DFT (PBEsol) run on YCd (space group Pm-3m, no. 221) finished: near-Fermi-level density of states (DOS, window half-width ≈ 0.2 eV) = 1.151 states/eV per atom, average Fermi velocity = 3.028 10⁵ m/s, Hill shear modulus = 30.70 GPa, isotropic Young's modulus in the Voigt–Reuss–Hill (VRH) scheme = 79.47 GPa, elastic stiffness c11 = 86.07 GPa, elastic stiffness c12 = 53.61 GPa
DFT (PBE) run on strontium disilicide (space group P6/mmm, no. 191) finished: elastic stiffness c44 = 38.22 GPa
PBE+D3 run on zinc-blende BP (space group F-43m), at 10 GPa finished: V/N = 11.2 Å^3/atom [expt.: BP (F-43m) at ambient pressure: volume 11.68 Å³/atom (diffraction)]
DFT (PBEsol) run on rock salt yttrium monoarsenide (space group Fm-3m, no. 225), (001)-plane biaxial strain: -4.5% finished: near-Fermi-level density of states (DOS, window half-width ≈ 0.2 eV) = 0.122 states/eV per atom, orientationally averaged unscreened plasma frequency = 2.921 eV, ħω_p,c = 2.796 eV, orientationally averaged ρλ figure of merit = 44.99 10⁻¹⁶ Ω m², ρ0λ within the basal plane = 42.93 10⁻¹⁶ Ω m², ρ0λ along c = 49.77 10⁻¹⁶ Ω m²
DFT-LDA run on ordered Nb0.5Ta0.5 (space group Pm-3m, no. 221) (remark: without LO-TO splitting) finished: highest optical phonon frequency at Γ = 199 cm⁻¹
r2SCAN meta-GGA run on tetragonal LaC2 (space group I4/mmm), +2% uniaxial strain along [110] finished: near-Fermi-level density of states (DOS, window half-width ≈ 0.2 eV) = 0.315 states/eV per atom, average Fermi velocity = 7.669 10⁵ m/s, orientationally averaged unscreened plasma frequency = 5.827 eV, orientationally averaged ρλ figure of merit = 12.62 10⁻¹⁶ Ω m²
PET-OMAD-S (machine-learned potential) run on LiAg2Al (space group Fm-3m, no. 225) finished: Hill shear modulus = 32.92 GPa, isotropic Young's modulus in the Voigt–Reuss–Hill (VRH) scheme = 86.80 GPa, elastic stiffness c11 = 97.67 GPa, elastic stiffness c12 = 70.49 GPa, elastic stiffness c44 = 58.67 GPa, ν_VRH = 0.318
PET-OMAD-S (machine-learned potential) run on silver bismuth sulphide (space group R-3m, no. 166) finished: V/N = 21.2 Å^3/atom [expt.: AgBiS2 (P-3m1): volume 22.79 Å³/atom (diffraction)]
DFT (PBEsol) run on TlScSe2 (space group I4/mcm) (remark: without LO-TO splitting) finished: highest optical phonon frequency at Γ = 318 cm⁻¹
WC run on TaTiC (space group P3m1, no. 156), in the TaVC lattice finished: near-Fermi-level density of states (DOS, window half-width ≈ 0.2 eV) = 0.833 states/eV per atom, average Fermi velocity = 3.081 10⁵ m/s
r2SCAN meta-GGA run on Mo2NbCN2 (space group I4mm) finished: V/N = 10.8 Å^3/atom
DFT-LDA run on Hf2VN3 (space group P-3m1, no. 164) (remark: doubtful) finished: near-Fermi-level density of states (DOS, window half-width ≈ 0.2 eV) = 0.452 states/eV per atom